Computed values

compound; space group; system; functional; remark; highest zone-center phonon frequency [cm⁻¹]; lab value
cubic BAs; F-43m; at 6 GPa; DFT (PBEsol); without LO-TO splitting; 718; BAs (zinc blende, F-43m) at ambient pressure: highest zone-centre phonon = 698 cm⁻¹ (single crystal, 294 K, Raman spectroscopy)
CoCrNb; Imma; at a pressure of 12 GPa; DFT (PBEsol); without LO-TO splitting; 372; -
Cd3La2Ca; P4/mmm; -; r2SCAN meta-GGA; without LO-TO splitting; 151; -
Co3AsTe4; I-42m; -; r2SCAN meta-GGA; "doubtful: the run may have ended in a false, metastable or unconverged electronic or spin state; without LO-TO splitting"; 209; -
In2BiSbTe6; Cm; sheared by +6.75% between the [100] and [010] axes; r²SCAN+D3(BJ); without LO-TO splitting; 169; -
CoCu8; I4/mmm; -; PET-OMat-S (machine-learned potential); without LO-TO splitting; 230; -
Sr2OI2; Ibam; +2% (100) biaxial strain; r²SCAN+D4; without LO-TO splitting; 442; -
ScInS2; P63/mmc; -; HSE06 hybrid DFT; without LO-TO splitting; 377; -